Simulation summary

Crystal	Symmetry	Case	Method	Calculated smallest direct gap [eV]	Energy relative to the unstrained cell [meV/atom]	Uniaxial stress, positive in tension [GPa]	experiment
orthorhombic Ca3GeO	Imma	-1% uniaxial strain along [100]	HSE06	0.587	0.838	-1.287	Ca3GeO (Imma): optical gap = 0.8 eV (from a Tauc plot for a direct gap, at room temperature, by diffuse reflectance, on a pressed powder)